DFT results

DFT-LDA gives Mg5HgS3Te3 [P3m1] an electron effective mass m* of 0.17 m0.
r2SCAN meta-GGA predicts that LaYLu$_{2}$O$_{6}$ [P4/mmm] has an electron effective mass m* of 0.77 m0.
DFT (PBE) gives Si$_{6}$C$_{5}$Ge [Cm] ((001)-plane biaxial strain: +2.4%, cell clamped out of plane) a mean distance to the closest neighbouring atom of 1.967 Å, a smallest first-neighbour distance of germanium of 2.259 Å and a d$_{max}$ from Ge to its first coordination shell of 2.297 Å.
PW91 gives ζ-Fe2N-type tungsten hemicarbide (+2.4% strain applied along the [001] axis) a cell volume per atom of 12.8 Å³/atom.
SevenNet-l3i5 (machine-learned potential) gives Ta$_{2}$NbSi$_{6}$ [C222] a cell volume per atom of 14.7 Å³/atom.
HSE06@PBE predicts that KY2AgO4 [C2/m] (-0.8% biaxial strain in the (010) plane) has a calculated VBM–CBM gap of 3.68 eV.
GFN1-xTB (tight binding) gives In$_{2}$GaAlP$_{4}$ [Cm] a cell volume per atom of 23.8 Å³/atom.
MACE-MPA-0 (machine-learned potential) gives Ba2TaRuO6 [P4/mmm] (remark: without LO-TO splitting) a maximum zone-center phonon frequency (no LO-TO splitting) of 615 1/cm.
r2SCAN meta-GGA predicts that PbSnH$_{8}$ [Amm2] (remark: doubtful: it includes the strain energy of another functional's geometry) has a formation energy from the elements of 0.19 eV/atom.
DFT (PBEsol) gives TiTa$_{2}$Nb$_{2}$Ru$_{5}$ [P4/mmm] (at p = 5 GPa) a DOS near E$_{F}$ (about ±0.2 eV) of 0.888 states/eV per atom.
rSCAN gives La$_{2}$AlRuO$_{6}$ [R$\bar{3}$] (remark: doubtful: it includes the strain energy of another functional's geometry) a formation energy from the elements of -3.04 eV/atom.
WC gives BiPd [Cmc2$_{1}$] (+1.6% (100) biaxial strain) a DOS near E$_{F}$ (about ±0.4 eV) of 0.445 states/eV per atom.
DFT (PBEsol) gives T1-phase NaNbO3 [Cmcm] a d$_{max}$ from Nb to its first coordination shell of 1.979 Å.
GW (G0W0@PBEsol) predicts that Na$_{2}$YAuCl$_{6}$ [Fm$\bar{3}$m] has a calculated smallest valence-to-conduction band gap at the same k-point of 4.064 eV.
DFT (PBEsol) predicts that Na$_{6}$CdBr$_{8}$ [Fm$\bar{3}$m] (using the Na$_{6}$CdCl$_{8}$ cell parameters) (remark: without LO-TO splitting) has a maximum zone-center phonon frequency (no LO-TO splitting) of 238 1/cm.
PET-OMAD-S (machine-learned potential) gives ZrTi$_{2}$N$_{3}$ [Immm] a cell volume per atom of 10.2 Å³/atom.
r2SCAN meta-GGA predicts that CrMoN2 [P-3m1] (P-3m1 order with 62% unlike pairs) (remark: doubtful: it includes the strain energy of another functional's geometry) has a formation energy from the elements of -0.49 eV/atom.
GW (G0W0@PBE) gives AsTaO4 [Cmmm] a calculated smallest valence-to-conduction band gap at the same k-point of 1.776 eV.
r2SCAN meta-GGA predicts that Y$_{6}$TaNbO$_{14}$ [C2/m] (-1.5% (010) biaxial strain) has a harmonic mean of the directional hole effective masses of 1.815 m0.
r2SCAN meta-GGA predicts that MgZn$_{2}$S$_{3}$ [P3m1] has a Voigt–Reuss–Hill shear modulus of 29.21 GPa, a Young's modulus E in the Hill approximation of 77.14 GPa, an elastic stiffness constant C$_{11}$ of 119.7 GPa, an elastic stiffness constant C$_{12}$ of 50.69 GPa and an elastic stiffness constant C$_{13}$ of 42.88 GPa.
PW91 predicts that rock salt tin monoarsenide (remark: doubtful) has a DOS near E$_{F}$ (about ±0.2 eV) of 0.349 states/eV per atom.
r2SCAN meta-GGA gives PtNiSi [F$\bar{4}$3m] a DOS near E$_{F}$ (about ±0.2 eV) of 0.583 states/eV per atom and a ⟨v$_{F}$⟩ of 7.006 10⁵ m/s.
DFT-LDA gives Hg2SeTe [P-4m2] (-4.5% uniaxial strain along [001], other dimensions held) (remark: without LO-TO splitting) a maximum zone-center phonon frequency (no LO-TO splitting) of 177 1/cm.
revPBE gives MgZn$_{2}$O$_{3}$ [I$\bar{4}$m2] a cell volume per atom of 12.6 Å³/atom.
EAM (force field) predicts that Zr$_{2}$Al [I4/mcm] (+1% (001) biaxial strain) (remark: doubtful: it relaxed to a cell whose proportions differ from the given one's by over 8%) has a cell volume per atom of 21.5 Å³/atom.
DFT (PBEsol) gives WTi$_{3}$C$_{4}$ [R$\bar{3}$m] (-1% (0001) biaxial strain) a cell volume per atom of 9.8 Å³/atom.
DFT-LDA predicts that K$_{3}$Cu$_{3}$As$_{2}$ [R$\bar{3}$m] (-1.5% (0001) biaxial strain) has an electron effective mass m* of 0.25 m0.
DFT (PBEsol) gives CaSrNF [R3m] (+1% biaxial strain in the (0001) plane, other dimensions held) (remark: without LO-TO splitting) a maximum zone-center phonon frequency (no LO-TO splitting) of 441 1/cm.
DFT (PBEsol) predicts that copper manganese tin selenide [Pmm2] has a cell volume per atom of 23.7 Å³/atom.
DFT (PBE) gives rock-salt HfC [Fm-3m] (-1.5% biaxial strain in the (110) plane) a DOS near E$_{F}$ (about ±0.2 eV) of 0.143 states/eV per atom, a strain-induced change in total energy of 10.44 meV atom⁻¹ and a mean in-plane stress σ$_{∥}$ (positive = tensile) of -8.543 GPa.
DFT (PBEsol) predicts that hP12-tungsten diboride has a cell volume per atom of 9.1 Å³/atom. When it is measured, the volume is 8.91 Å³/atom (diffraction).
DFT (PBEsol) gives CsPbBrCl$_{2}$ [P4/mmm] (-2% (100) biaxial strain) an electron effective mass m* of 0.17 m0.